DFT results

1. monoclinic ScPdIn2 (C2/m, monoclinic): GGA-PBEsol (remark: doubtful: it relaxed to a cell whose proportions differ from the given one's by over 8%) density of states within about 0.2 eV of the Fermi level 0.617 states/eV per atom
2. trigonal Li2BaSrSb2(11-20) surface (P-3m1, trigonal), 7.2 Å thick layer: DFT-LDA (remark: doubtful: it includes the strain energy of another functional's geometry) surface energy 0.74 J/m2
3. orthorhombic Mg8SeTe7 (Pmm2, orthorhombic): r²SCAN+D3(BJ)-ATM volume 32.3 Å³/atom
4. Hg3Zn2Te5 (R3m): HSE formation energy -0.40 eV/atom
5. 2H-SnS2 (P-3m1), neutral Sn vacancy, 27-atom cell: r²SCAN+D3(BJ) calculated widest gap near the Fermi level 0.948 eV, calculated gap between filled and empty levels 0.000 eV [measured: undoped SnS2 (P-3m1): band gap 2.34 eV (indirect absorption edge at 5-300 K)]
6. tetragonal RbNaS (P4/nmm, tetragonal): DD-PBE0 calculated widest gap near the Fermi level 4.232 eV, calculated gap between filled and empty levels 4.232 eV
7. rhombohedral LaAlB2O6 (R-3, rhombohedral), S_O defect, S doping level: 2.38%: HSE calculated widest gap near the Fermi level 6.009 eV, calculated gap between filled and empty levels 6.009 eV
8. YPtAg, slab model of the (010) surface, about 14 Å thick, orientation given in the ordered crystal's axes, with neodymium in place of the outermost yttrium: GGA-PBEsol (remark: doubtful) density of states within about 0.2 eV of the Fermi level 2.338 states/eV per atom, spin polarisation near the Fermi level 80.06 %
9. orthorhombic Pd8Ga2Ge (Immm, orthorhombic), O_i^{0} defect, supercell of 33 atoms: vdW-DF3-opt2 density of states within about 0.4 eV of the Fermi level 0.419 states/eV per atom
10. MoCuAl2 (P4/mmm), neutral Mo-on-Cu antisite, 32-atom cell: HSE (remark: doubtful) net spin moment of the cell 6.486 μB
11. monoclinic SnSiGe2 (Cm, monoclinic), Sn_Si^{0} defect (site 2 of 4), relative to the pure elements, supercell of 32 atoms: r²SCAN formation energy 0.10 eV
12. monoclinic InAl3P2As2(010) surface (Cm, monoclinic), 8.0 Å thick layer: r²SCAN+D3(BJ) ionization potential 5.71 eV
13. ZnMn3O7 (R-3), neutral Mn-on-Zn antisite, 44-atom cell: GGA-PBEsol (remark: not the ground state) net spin moment of the cell 41 μB, largest spin moment on one atom 3.814 μB
14. BaAg4As2 (P42/mnm), Se substituting for As, 1 in 8: rev-vdW-DF2 density of states within about 0.4 eV of the Fermi level 0.246 states/eV per atom
15. monoclinic PdSeO3 (C2/m, monoclinic), isolated sheet, 3L: HISS electron affinity 3.65 eV
16. monoclinic K2Li2HfSe4 (C2/m, monoclinic): OFR2 (remark: doubtful: it includes the strain energy of another functional's geometry) formation energy -1.40 eV/atom